Li2AlO2F (P-3m1) by r²SCAN => ρ 3.19 g cm⁻³, cohesive energy per atom 5.25 eV per atom
Rb2NaScI6 (#225) by an optimally tuned hybrid with spin-orbit coupling => calculated E_g 4.76 eV
Na3PaTe4 (I-43m) by r2SCAN, of the electrons alone, at long wavelengths => birefringence Δn 0.000, refractive index 3.369
B2 LuHg by r²SCAN => Drude plasma frequency calculated with r2SCAN 5.53 eV, line resistivity at 8 nm linewidth and 300 K (square cross-section, r2SCAN) 28.4 uOhm cm, ρ_ph(77 K) from Ziman's resistivity formula 4.58 uOhm cm, temperature coefficient of the phonon-limited resistivity at 300 K in r2SCAN 0.34 % per K, r2SCAN Drude scattering time τ at 300 K 7.9 fs, resistivity anisotropy ρ_max/ρ_min (r2SCAN) 1
sodium magnesium fluoride (#140) by r²SCAN => volume 11.3 Å^3/atom [experiment: NaMgF3 (Pnma): volume 11.28 Å³/atom (diffraction)]
KNb4O6 (#123) by r²SCAN => Drude plasma frequency calculated with r2SCAN 3.48 eV, line resistivity at 8 nm linewidth and 300 K (square cross-section, r2SCAN) 63.8 uOhm cm, ρ_ph(77 K) from Ziman's formula with r2SCAN 6.48 uOhm cm, temperature coefficient of the phonon-limited resistivity at 300 K in r2SCAN 0.395 % per K, r2SCAN Drude scattering time τ at 300 K 7.4 fs, maximum-to-minimum directional resistivity ratio 1.04
ThRu (#63) by r2SCAN, from the optical spectrum => intraband plasma frequency 4.27 eV
Ra2ZnTeO6 (#225) by HSE06 => calculated direct band gap 2.24 eV, calculated E_g (with SOC) 2.23 eV
NaLiSc2O4 (#166) by HSE06 => calculated direct band gap 6.52 eV
K2Na3InO4 (#58), temperature: 300 by Boltzmann equation in r2SCAN => mean relative phonon linewidth at 300 K (r2SCAN) 8.7 %
SrSn2N2 (#160) by r²SCAN => ρ 5.94 g cm⁻³, cohesive energy per atom 3.83 eV per atom
NaLiS (P4/nmm) by r2SCAN+rVV10 => volume 17.2 Å^3/atom